GdPt3Si (P4mm): theory against experiment

### Band gap
| source | value | notes |
|---|---|---|
| DFT-PBE | 0.00 eV | calculated |
| r²SCAN+rVV10 | 0.00 eV | calculated |
| DFT-r2SCAN | 0.00 eV | calculated |
| measured | 0 eV | metallic, no gap |